Computed values

We ran GW (G₀W₀@PBE) on Mg2Ge (magnesium germanide) in Fm-3m, cubic (keeping the Mg2Sn lattice) and found that its calculated band gap is 0.49 eV. As measured, unstrained Mg2Ge (antifluorite, Fm-3m) has a band gap of 0.54 eV (298 K, indirect).
When Hf2ZrSiO8 in I-4m2, tetragonal is calculated with HSEsol, the calculated band gap is 5.73 eV.
When TiO2 in P6222 (-2% biaxial strain in the (10-10) plane) is calculated with GFN1-xTB (tight binding), the calculated band gap is 3.16 eV. When unstrained TiO2 (phase not stated) is measured, the band gap is 3.0 eV (bulk).
We ran GFN1-xTB (tight binding) on WSSe in P-6m2, hexagonal (-1% (0001) biaxial strain) and found that its calculated band gap is 1.38 eV. Measurements on WSSe (P3m1) find an optical gap of 1.84 eV (film, 1 layer, photoluminescence band centre).
When ordered Si0.5Ge0.125Sn0.375 in P2, monoclinic (sheared by +1.5% between the [001] and [010] axes) is calculated with DFT (PBE), the calculated band gap is 0.00 eV.
When WSiC2 in Pm, monoclinic is calculated with DFT (PBEsol), the calculated band gap is 0.00 eV.
We ran DFT (PBEsol) on an ultrathin sheet of PbSe (lead selenide) (keeping the SnSe lattice) and found that its calculated band gap is 0.98 eV.
We ran r2SCAN meta-GGA on InGaSeTe in Fmmm and found that its calculated band gap is 0.00 eV.
When K2TaNbO6 (potassium tantalum niobium oxide) in Fm-3m, cubic (under 7.5 GPa pressure) is calculated with HSE06@PBE, the calculated band gap is 3.78 eV. As measured, KTa0.5Nb0.5O3 (alloy) at ambient pressure has a band gap of 3.6 eV.
When In3P2As in P3m1, trigonal (+0.75% (0001) biaxial strain) is calculated with HSE06@PBE, the calculated band gap is 1.02 eV.
We ran HSE06 hybrid DFT on HfMo2TiO8 (hafnium molybdenum titanium oxide) in P2/m, monoclinic ([001] axis strained uniaxially by +1.5%) and found that its calculated band gap is 0.00 eV.
When Li4ZrTiSi2O10 in P4mm, tetragonal (-1.2% (001) biaxial strain) is calculated with DFT (PBEsol), the calculated band gap is 3.36 eV.